Computed values

PBE predicts that Mn2Au3Ni3 (space group P-4m2) has a volume of 14.3 Å³/atom. LDA gives CaMgS2 (space group P4/mmm) a lowest optical phonon at the zone centre (negative if imaginary) of 113.8 cm⁻¹. PBEsol gives Al2PSb (space group R3m) (+2% biaxial strain in the (0001) plane) an energy relative to the unstrained cell of 8.203 meV/atom and a mean in-plane stress, positive in tension of 2.608 GPa. PBE+U predicts that LiBa2Fe3O6 (space group Fmmm) has a net moment of 0.00 μB/atom. Measurements on Ta (Im-3m) at ambient pressure find a volume of 18.06 Å³/atom (diffraction). PBE gives Ta (space group Im-3m) (at 10 GPa) a volume of 17.4 Å³/atom. PBE predicts that Fe3Ni3AlSb (space group Amm2) has a net moment of 0.80 μB/atom. PBE predicts that Bi2CSe (space group Cm) has a density of 9.079 g/cm³, a mean distance to the nearest neighbour of 2.536 Å, a lattice constant a of 7.070 Å, a lattice constant b of 3.859 Å, a lattice constant c of 7.203 Å and a β of the conventional cell of 108.7 °. PBE predicts that copper indium oxide (CuInO2) (space group P4mm) has an energy of formation of -0.68 eV/atom.